Calculated properties

At the Boltzmann equation in the hybrid HSE06 level, Ba1 Li2 O8 W2 in C2/c (temperature: 300) shows a mean lattice thermal conductivity in HSE06 at 300 K of 1.59 W/(m K), a lattice thermal conductivity in its worst direction at 300 K by the Boltzmann equation in HSE06 of 1.36 W/(m K), a ratio of the best direction's lattice thermal conductivity to the worst's at 300 K by the Boltzmann equation in HSE06 of 1.48, a mean width of the phonons, as a share of their frequency, at 300 K by the Boltzmann equation in HSE06 of 3.46 % and a share of the lattice thermal conductivity that is tunnelling between modes at 300 K by the Boltzmann equation in HSE06 of 15.99 %.
According to Boltzmann equation in the hybrid HSE06, Li2 O9 Ta2 Te1 in R3c (temperature: 300) has a mean lattice thermal conductivity in HSE06 at 300 K of 5.3 W/(m K), a lattice thermal conductivity in its worst direction at 300 K by the Boltzmann equation in HSE06 of 4.38 W/(m K), a ratio of the best direction's lattice thermal conductivity to the worst's at 300 K by the Boltzmann equation in HSE06 of 1.65, a mean width of the phonons, as a share of their frequency, at 300 K by the Boltzmann equation in HSE06 of 2.29 % and a share of the lattice thermal conductivity that is tunnelling between modes at 300 K by the Boltzmann equation in HSE06 of 10.83 %.
According to Boltzmann equation in the hybrid HSE06, wurtzite GeSi in P63mc (temperature: 300) has a mean lattice thermal conductivity in HSE06 at 300 K of 112.9 W/(m K), a lattice thermal conductivity in its worst direction at 300 K by the Boltzmann equation in HSE06 of 101.52 W/(m K), a ratio of the best direction's lattice thermal conductivity to the worst's at 300 K by the Boltzmann equation in HSE06 of 1.17, a mean width of the phonons, as a share of their frequency, at 300 K by the Boltzmann equation in HSE06 of 0.15 % and a share of the lattice thermal conductivity that is tunnelling between modes at 300 K by the Boltzmann equation in HSE06 of 0.03 %.
At the Boltzmann equation in the hybrid HSE06 level, columbite-type magnesium metavanadate (temperature: 300) shows a mean lattice thermal conductivity in HSE06 at 300 K of 3.75 W/(m K), a lattice thermal conductivity in its worst direction at 300 K by the Boltzmann equation in HSE06 of 2.84 W/(m K), a ratio of the best direction's lattice thermal conductivity to the worst's at 300 K by the Boltzmann equation in HSE06 of 1.85, a mean width of the phonons, as a share of their frequency, in HSE06 at 300 K of 2.7 % and a share of the lattice thermal conductivity that is tunnelling between modes at 300 K by the Boltzmann equation in HSE06 of 22.19 %.
At the Boltzmann equation in the hybrid HSE06 level, B2 Ge1 O6 V1 in R-3 (temperature: 300) (remark: without scattering by spins) shows a mean lattice thermal conductivity in HSE06 at 300 K of 24.8 W/(m K), a lattice thermal conductivity in its worst direction at 300 K by the Boltzmann equation in HSE06 of 16.97 W/(m K) and a ratio of the best direction's lattice thermal conductivity to the worst's at 300 K by the Boltzmann equation in HSE06 of 1.69.
According to Boltzmann equation in the hybrid HSE06, Ga1 Ge1 P1 Si1 in R3m (temperature: 300) has a mean lattice thermal conductivity in HSE06 at 300 K of 82.7 W/(m K), a lattice thermal conductivity in its worst direction at 300 K by the Boltzmann equation in HSE06 of 81.72 W/(m K), a ratio of the best direction's lattice thermal conductivity to the worst's at 300 K by the Boltzmann equation in HSE06 of 1.04, a mean width of the phonons, as a share of their frequency, at 300 K by the Boltzmann equation in HSE06 of 0.36 % and a share of the lattice thermal conductivity that is tunnelling between modes at 300 K by the Boltzmann equation in HSE06 of 0.18 %.
According to Boltzmann equation in the hybrid HSE06, Al1 As4 Cu1 Si2 in I-4 (temperature: 300) has a mean lattice thermal conductivity in HSE06 at 300 K of 29.0 W/(m K), a lattice thermal conductivity in its worst direction at 300 K by the Boltzmann equation in HSE06 of 26.92 W/(m K), a ratio of the best direction's lattice thermal conductivity to the worst's at 300 K by the Boltzmann equation in HSE06 of 1.12, a mean width of the phonons, as a share of their frequency, at 300 K by the Boltzmann equation in HSE06 of 0.51 % and a share of the lattice thermal conductivity that is tunnelling between modes at 300 K by the Boltzmann equation in HSE06 of 0.36 %.
According to Boltzmann equation in the hybrid HSE06, AlTaO4 in I41md (temperature: 300) has a mean lattice thermal conductivity in HSE06 at 300 K of 10.8 W/(m K), a lattice thermal conductivity in its worst direction at 300 K by the Boltzmann equation in HSE06 of 10.62 W/(m K), a ratio of the best direction's lattice thermal conductivity to the worst's at 300 K by the Boltzmann equation in HSE06 of 1.02, a mean width of the phonons, as a share of their frequency, at 300 K by the Boltzmann equation in HSE06 of 1.92 % and a share of the lattice thermal conductivity that is tunnelling between modes at 300 K by the Boltzmann equation in HSE06 of 4.56 %. Experiment gives AlTaO4 (C2/m) a thermal conductivity of 3.9 W/(m K) (polycrystal, 94.5% dense, 298 K, laser flash with DSC heat capacity).
According to Boltzmann equation in the hybrid HSE06, O4 Ra2 Ti1 in P2_1/c (temperature: 300) has a mean lattice thermal conductivity in HSE06 at 300 K of 0.87 W/(m K), a lattice thermal conductivity in its worst direction at 300 K by the Boltzmann equation in HSE06 of 0.75 W/(m K), a ratio of the best direction's lattice thermal conductivity to the worst's at 300 K by the Boltzmann equation in HSE06 of 1.42, a mean width of the phonons, as a share of their frequency, at 300 K by the Boltzmann equation in HSE06 of 7.01 % and a share of the lattice thermal conductivity that is tunnelling between modes at 300 K by the Boltzmann equation in HSE06 of 36.79 %.
At the Boltzmann equation in the hybrid HSE06 level, Ga3 Ge1 P5 Zn1 in C222_1 (temperature: 300) shows a mean lattice thermal conductivity in HSE06 at 300 K of 55.2 W/(m K), a lattice thermal conductivity in its worst direction at 300 K by the Boltzmann equation in HSE06 of 46.88 W/(m K), a ratio of the best direction's lattice thermal conductivity to the worst's at 300 K by the Boltzmann equation in HSE06 of 1.28 and a mean width of the phonons, as a share of their frequency, at 300 K by the Boltzmann equation in HSE06 of 0.60 %.
According to Boltzmann equation in the hybrid HSE06, Ba2 La1 O6 Ta1 in P2_1/c (temperature: 300) has a mean lattice thermal conductivity in HSE06 at 300 K of 1.13 W/(m K), a lattice thermal conductivity in its worst direction at 300 K by the Boltzmann equation in HSE06 of 1.09 W/(m K), a ratio of the best direction's lattice thermal conductivity to the worst's at 300 K by the Boltzmann equation in HSE06 of 1.06, a mean width of the phonons, as a share of their frequency, at 300 K by the Boltzmann equation in HSE06 of 6.90 % and a share of the lattice thermal conductivity that is tunnelling between modes at 300 K by the Boltzmann equation in HSE06 of 42.05 %.
According to Boltzmann equation in the hybrid HSE06, Be2 Ge1 N4 Si1 in Pc (temperature: 300) has a mean lattice thermal conductivity in HSE06 at 300 K of 79.9 W/(m K), a lattice thermal conductivity in its worst direction at 300 K by the Boltzmann equation in HSE06 of 77.99 W/(m K), a ratio of the best direction's lattice thermal conductivity to the worst's at 300 K by the Boltzmann equation in HSE06 of 1.07, a mean width of the phonons, as a share of their frequency, at 300 K by the Boltzmann equation in HSE06 of 0.19 % and a share of the lattice thermal conductivity that is tunnelling between modes at 300 K by the Boltzmann equation in HSE06 of 0.17 %.
According to Boltzmann equation in the hybrid HSE06, O24 Te7 W1 in R-3 (temperature: 300) has a mean lattice thermal conductivity in HSE06 at 300 K of 38.7 W/(m K), a lattice thermal conductivity in its worst direction at 300 K by the Boltzmann equation in HSE06 of 33.14 W/(m K), a ratio of the best direction's lattice thermal conductivity to the worst's at 300 K by the Boltzmann equation in HSE06 of 1.50 and a mean width of the phonons, as a share of their frequency, at 300 K by the Boltzmann equation in HSE06 of 0.80 %.
At the Boltzmann equation in the hybrid HSE06 level, Fe1 O8 Pt2 Sb1 in Immm (temperature: 300) (remark: without scattering by spins) shows a mean lattice thermal conductivity in HSE06 at 300 K of 45.2 W/(m K), a lattice thermal conductivity in its worst direction at 300 K by the Boltzmann equation in HSE06 of 31.41 W/(m K) and a ratio of the best direction's lattice thermal conductivity to the worst's at 300 K by the Boltzmann equation in HSE06 of 2.05.
At the Boltzmann equation in the hybrid HSE06 level, chalcopyrite BeGeN2 (temperature: 300) shows a mean lattice thermal conductivity in HSE06 at 300 K of 82.1 W/(m K), a lattice thermal conductivity in its worst direction at 300 K by the Boltzmann equation in HSE06 of 77.31 W/(m K), a ratio of the best direction's lattice thermal conductivity to the worst's at 300 K by the Boltzmann equation in HSE06 of 1.19, a mean width of the phonons, as a share of their frequency, at 300 K by the Boltzmann equation in HSE06 of 0.22 % and a share of the lattice thermal conductivity that is tunnelling between modes at 300 K by the Boltzmann equation in HSE06 of 0.36 %.